The (001) surface of Y5InTe4 (space group I4/m, tetragonal) (film 9.1 angstroms in thickness) was studied in DFT-PBEsol, where its surface energy γ equals 0.6 J/m^2.

Within DFT (r2SCAN), a fluorine atom occupying a boron lattice site in MoAlB4 (space group Immm, orthorhombic) (sublattice concentration 1/16) is found to have a lattice constant a of 2.990 Å, a length of lattice vector b of 5.221 Å, a c lattice constant of 6.804 Å, an average distance from the dopant site to its 3 nearest neighbors of 1.768 Å and a relative change in volume per atom of 3.410 %.

An antimony atom occupying a silicon lattice site (3-fold site) in GeSi2C3 (space group Cm, monoclinic) (sublattice concentration 1/12) was studied in GFN1-xTB (tight binding), where its computed HOMO-LUMO gap equals 0.000 eV.

Within DFT-PBEsol, YZrN2 (space group R-3m, rhombohedral) is found to have a C13 of 125.9 GPa, a C33 of 414.1 GPa, a C44 of 170.1 GPa, a νH of 0.210, a longitudinal sound velocity vl (polycrystalline) of 8.002 km/s and a polycrystalline shear wave velocity of 4.848 km/s.

A neutral vacancy on the nickel sublattice (5-fold site) in Ni5Ge3 (space group P6_3/mcm, hexagonal) (32-atom simulation cell) was studied in DFT-PBEsol, where its DOS within ~0.4 eV of EF equals 0.428 states/eV per atom.

An isolated sheet of BiAs3S6 (space group P2_1/m, monoclinic) (2-layer slab) was studied in r²SCAN+D3(BJ), where its valence band maximum below the vacuum level equals 5.3 eV.

BaSrCa4P4 (space group C2/m, monoclinic) was studied in WC, where its computed electronic band gap equals 1.5 eV.

Within PET-OMAD-S (machine-learned potential), YAgCu (space group I4mm, tetragonal) is found to have a formation energy of -0.2 eV/atom.

Within BEEF-vdW, HfMo3Se2Te6 (space group P3m1, trigonal) is found to have a DOS within ~0.4 eV of EF of 0.274 states/eV per atom.

Hf2Nb2Se3STe4 (space group P1, triclinic) was studied in vdW-DF3-opt1 (remark: doubtful: the average over energy may be far from the value at the Fermi level itself, and can even change the other way), where its DOS within ~0.4 eV of EF equals 0.507 states/eV per atom.

A gallium atom occupying a zinc lattice site (site 1 of 2) in MgBeZn2Te4 (space group P3m1, trigonal) (sublattice concentration 1/8) was studied in hybrid DFT (HSE06), where its computed HOMO-LUMO gap equals 0.000 eV.

Within DFT (r2SCAN), CdHg2Te3 (space group Cmc21) is found to have a cell volume per atom of 35 Å³ per atom.

Within hybrid DFT (HSE06), Zn substituting for Bi (6-fold site) in BiNbO4 (space group P-1) (1 in 4) is found to have a computed largest eigenvalue gap in the neighborhood of the Fermi level of 2.674 eV, a computed HOMO-LUMO gap of 0.804 eV, a M_tot per cell of 1 μB and a maximum atom-resolved spin moment of 0.260 μB. Experimentally, BiNbO4 (P-1) has an optical gap of 3.36 eV (at an unstated temperature, by diffuse reflectance, on a polycrystal).

A tin atom occupying an indium lattice site in Bi3InSe6 (space group Cmc2_1, orthorhombic) (sublattice concentration 1/4) was studied in DFT-PBEsol, where its substitutional energy equals 0.7 eV.

Within rMS-RPBEl, Cs2Rb2Na8As3P (space group Fmm2, orthorhombic) is found to have a mh* (harmonic average over directions) of 1.188 m_0.

The (110) surface of TiIr2In (space group P4/mmm) (6.3 Å film) was studied in r²SCAN+rVV10, where its work function φ equals 4.7 eV.

Within GW (G0W0@r²SCAN), gamma-InSe (space group R3m, rhombohedral) is found to have a computed largest eigenvalue gap in the neighborhood of the Fermi level of 1.310 eV and a computed HOMO-LUMO gap of 1.310 eV. In experiments on it, the band gap is 1.29 eV (γ).

Within WC, a cadmium atom occupying an indium lattice site (site 1 of 2) in Mg12AuIn3 (space group P4/mmm, tetragonal) (sublattice concentration 1/6) (remark: doubtful) is found to have a DOS within ~0.4 eV of EF of 0.426 states/eV per atom.

A neutral vacancy on the niobium sublattice (site 1 of 5) in Nb12PtSn3 (space group Pmmm, orthorhombic) (supercell size: 32 atoms, reference: pure elements) was studied in PET-OMAD-S (machine-learned potential), where its ΔEf equals 2.3 eV.

HfSe (space group P6_3/mmc, hexagonal) was studied in HISS, where its DOS within ~0.4 eV of EF equals 0.271 states/eV per atom.

Within DFT (r2SCAN), Ti2Mn3Si (space group P63/mmc) is found to have a frequency of the lowest Γ-point optical mode (negative values denote imaginary frequencies) of 143.8 cm⁻¹.

The (001) surface of CaRhP (space group P2_13, cubic) (film 12.3 angstroms in thickness) was studied in DFT (r2SCAN), where its DOS within ~0.2 eV of EF equals 0.464 states/eV per atom.

Within DFT-PBEsol, a neutral Mn vacancy in LaMnGe (space group P4/nmm) (24-atom cell) is found to have a mean radial shift ⟨Δr⟩ of the defect's first neighbours (negative if inward) of -0.205 Å and a greatest distance moved by any host atom of 0.320 Å.

The (110) surface of TiMn2Al (space group Fm-3m, cubic) (film 8.3 angstroms in thickness) was studied in DFT-PBEsol (remark: doubtful), where its DOS within ~0.2 eV of EF equals 0.945 states/eV per atom, its spin polarization near the Fermi level equals -38.99 % and its maximum atom-resolved spin moment equals 2.459 μB.